First-principles data

Q: What does r²SCAN give for Nb3B4 (space group Immm)?
A: The a is 3.1442 Å, the lattice parameter b is 3.3039 Å and the cell parameter along the c axis is 14.0933 Å.
Experiment gives it a = 3.137, b = 3.305, c = 14.82 Å (diffraction, on the paper's own axes).

Q: What does r²SCAN give for Pd (space group Fm-3m) (stretched along [111], otherwise unconstrained) (remark: a lower, probably false magnetic state was set aside)?
A: The stiffness of the softest long-wavelength acoustic mode at a tensile strain of 5% is 9.4 GPa and the stiffness of the softest long-wavelength acoustic mode at a tensile strain of 7.5% is 1.4 GPa.

Q: What does PBEsol give for Nb_3/GaAs(110) (clean surface) (minimum-energy configuration found, non-reacted with the surface) (remark: the same calculation in r2SCAN+rVV10 missed its lab check; an atom lies within the surface; the flat form isn't level)?
A: The island binding energy per atom with respect to well-separated adatoms (> 0 if bound) is 1.32 eV and the energy per metal atom referenced to the bulk phase of the metal is 1.21 eV.

Q: What does G0W0@ωB97X-D3(BJ)//ωB97X-D3(BJ) give for gaseous SiHCl2Br (name: bromodichlorosilane)?
A: The IE of occupied level 7, numbered from the top with degenerate levels merged is 18.3 eV.